Calculated properties

HSE06 gives cesium thallium yttrium fluoride (Cs2TlYF6) (Fm-3m) a calculated energy gap of 6.1 eV. HSE06 predicts that lithium platinum nitride (Li4PtN2) (Immm) has a calculated energy gap of 1.6 eV. HSE06 predicts that SrLaNbVO6 (Pc) has a calculated energy gap of 1.8 eV. Measurements on ZrGeTe4 (Cmc21) find a band gap of 0.5 eV (photoresponse onset). HSE06 predicts that ZrGeTe4 (Cmc2_1) has a calculated energy gap of 0.8 eV. HSE06 gives sodium hafnium selenide (Na2HfSe3) (C2/m) a calculated energy gap of 2.4 eV. r2SCAN+D4 predicts that Lu(OH)3 (Cc) has a calculated energy gap of 5.2 eV. r²SCAN predicts that KMn4AsS3 (P4/mmm) has a calculated energy gap of 1.5 eV. r²SCAN predicts that lithium platinum germanide (LiPtGe4) (I4/mcm) (spin-paired calculation) has a calculated energy gap of 0.0 eV. HSE06 gives barium lanthanum tantalum oxide (Ba2LaTaO6) (P2_1/c) a calculated energy gap of 5.1 eV. HSE06 predicts that strontium iodide (SrI2) (Pbcn) has a calculated energy gap of 5.0 eV. In experiments on As2TeSe2 (amorphous), the optical gap is 1.0 eV (298 K, glass; edge at 15% transmission, 0.178 cm thick (absorption about 8 cm-1), optical transmission). HSE06 predicts that As2TeSe2 (C2) has a calculated energy gap of 0.9 eV. HSE06 predicts that lutetium copper sulfide (LuCu5S4) (Pmc2_1) has a calculated energy gap of 1.9 eV. r2SCAN+rVV10 gives BeN2 (P63/m) a calculated energy gap of 1.1 eV. r²SCAN gives BaLaMn2O6 (Fm-3m) a calculated energy gap of 0.0 eV. HSE06 predicts that sodium bismuth aluminum fluoride (Na2Bi2Al3F17) (C2/m) has a calculated energy gap of 5.3 eV. r²SCAN gives Rb2Li3AlO4 (Ibam) a calculated energy gap of 4.9 eV.